DFT results

1. Fr2CsScF6 [I4/m]: PET-MAD-S 1.6 (machine-learned potential) formation energy -3.55 eV/atom
2. LiNbO3-type ZnSnO3 [R3c], +2% biaxial strain in the (11-20) plane: BLYP volume 12.5 Å³/atom
3. SiGe4C [P3m1], at 6 GPa: r2SCAN lattice constant a 3.671 Å, lattice constant c 9.084 Å, density 5.178 g/cm³, mean distance to the nearest neighbour 2.171 Å, shortest distance from Si to its first shell of neighbours 2.289 Å, longest distance from Si to its first shell of neighbours 2.359 Å
4. As2CrHf [P-3m1], (0001) in-plane biaxial strain of -2%: HSE06 density of states within about 0.4 eV of the Fermi level 0.308 states/eV per atom, largest spin moment on one atom 3.351 μB, energy relative to the unstrained cell 8.689 meV/atom, mean in-plane stress, positive in tension -3.868 GPa
5. BaZrO3 [I4/mcm], +1.5% biaxial strain in the (001) plane: r2SCAN (remark: doubtful) volume 15.2 Å³/atom; vs experiment: unstrained BaZrO3 (Pm-3m): volume = 14.73 Å³/atom (diffraction)
6. BeGeN2 [I-42d], (100) plane strained biaxially by +1.6%, remaining dimensions unchanged: LDA energy relative to the unstrained cell 6.733 meV/atom, mean in-plane stress, positive in tension 7.380 GPa
7. beta-MgCl2 [P-3m1]: r²SCAN+D3(BJ) lattice constant a 3.607 Å, lattice constant c 5.797 Å, density 2.420 g/cm³, mean distance to the nearest neighbour 2.490 Å; vs experiment: a = 3.641, c = 5.927 Å (diffraction); MgCl2 (hexagonal, R-3m): density = 2.33 g/cm³
8. half-Heusler MgPtSb: HSE06 volume 20.6 Å³/atom